Crystal & Space group & System & experiment & Functional & Mean atomic volume [Å³/atom] \\
\hline
Na4CdTl3 & P-4m2 & - & - & PBEsol & 25 \\
Mg2ZnO3 & P-3m1 & - & - & PBEsol & 9 \\
TiAl$_2$SrO$_6$ & R32 & - & - & rSCAN & 10 \\
chromium mononitride & P6$_3$/mmc & - & CrN (Fm-3m): volume = 8.92 Å³/atom (diffraction) & MACE-MPA-0 (machine-learned potential) & 8 \\
NiPtGe$_2$ & P2$_1$/m & (001)-plane biaxial strain: +0.75% & - & PBEsol & 15 \\
Pb3ZrNb2O9 & Cmmm & - & - & PBEsol & 14 \\
YCrB3C & Pbam & - & - & PBE & 9 \\
In$_3$YN$_4$ & Cmmm & (100)-plane biaxial strain: +1.5% & - & PBE & 14 \\
Sc2O3 & C2/m & at 4 GPa & Sc2O3 (Ia-3) at ambient pressure: volume = 11.89 Å³/atom (296 K, diffraction) & rigid-ion Morse (force field) & 12 \\
MgVFeO4 & Cmcm & - & - & PBE+U & 12 \\
LaYN2 & P4/mmm & - & - & r²SCAN & 17 \\
NaLiCu2O4 & P-1 & - & - & MACE-MPA-0 (machine-learned potential) & 11 \\
CsCl-type CuTi & - & initial symmetry P4/mmm & CuTi (P4/mmm): volume = 14.08 Å³/atom (diffraction) & PBE & 15 \\
MoW$_2$VSi$_8$ & Cmmm & - & - & PBEsol & 13 \\
ordered PbS$_{0.875}$Se$_{0.125}$ & P2/m & (001)-plane biaxial strain: +0.75% & - & MACE-MPA-0 (machine-learned potential) & 28 \\
TiSi$_3$O$_8$ & C2/m & - & - & SevenNet-0+D3(BJ) (machine-learned potential) & 9 \\
rutile stannic oxide & - & initial structure: Imma & volume = 11.91 Å³/atom (diffraction) & PBEsol & 12 \\
VMoTa$_2$C$_4$ & C2/m & (001)-plane biaxial strain: -1% & - & MACE-MPA-0 (machine-learned potential) & 10 \\
AlNiRhFe & Pmmm & - & - & PBEsol & 12 \\
Ge$_2$C$_3$ & R3m & (0001)-plane biaxial strain: -1.5% & - & r²SCAN+rVV10 & 11 \\
ordered Ta$_{0.5}$Nb$_{0.5}$P & Imm2 & - & - & PET-OMAD-S (machine-learned potential) & 16 \\
Sn$_2$ScAuO$_6$ & Pmm2 & at 10 gigapascals & - & PBEsol & 12 \\
ordered In$_{0.625}$Al$_{0.375}$N & C2/m & (010)-plane biaxial strain: +0.5% & - & SevenNet-l3i5 (machine-learned potential) & 11 \\
Zr$_4$CN$_3$ & Pm$\bar{3}$m & - & - & PBEsol & 12 \\